C20H14O2 (P-1): calculated and measured properties

Volume
- calculated, r2SCAN+rVV10: 9.23 Å³/atom
- expt.: 10.10 Å³/atom (293 K, diffraction)
- expt.: 9.61 Å³/atom (150 K, diffraction)